Computed values

[r2SCAN+U] perovskite scandium chromite: cell volume per atom = 10.0 Å³ per atom
[diffusion Monte Carlo on cohesion (with LDA's fixed nodes, against r2SCAN)] BaMg2Sb2 (P-3m1): DMC correction to E_coh = -0.08 eV per atom
[r2SCAN+U] nickel orthosilicate spinel: net magnetic moment μ = 0.00 μB/atom
[HSE06] Ba2(NO3)(OH)3 (P-62m): theoretical minimum vertical gap between the valence and conduction bands = 4.38 eV
[HSE06] Ba3Sr4O7 (Immm): theoretical band gap = 3.84 eV
[r2SCAN] Ca3Si4P6 (P2_1/m): high-frequency dielectric constant ε∞ (r2SCAN) = 9.19
[r2SCAN] orthorhombic potassium magnesium chloride: theoretical density = 2.34 g cm⁻³, formation energy ΔEcp relative to the most competing phases = 9 meV atom⁻¹, cohesion energy = 3.50 eV per atom [experiment: density = 2.34 g/cm³ (orthorhombic perovskite, single crystal, direct density measurement)]
[r2SCAN+U] Li4Ni3Co(PO4)4 (Pm): cell volume per atom = 9.9 Å³ per atom
[r2SCAN] Mn2AlCr3S8 (R-3m): theoretical band gap = 1.48 eV
[r2SCAN] SiNCl (Pca2_1): shear modulus μ = 24 GPa, modulus of elasticity = 56 GPa
[OFR2] Ta4AlC3 (P6_3/mmc): cell volume per atom = 12.7 Å³ per atom [experiment: volume = 12.64 Å³/atom (293 K, diffraction)]
[HSE06] Zn2OS (I-42d): theoretical band gap = 2.56 eV [experiment: ZnO0.5S0.5 (alloy): band gap = 2.6 eV (film)]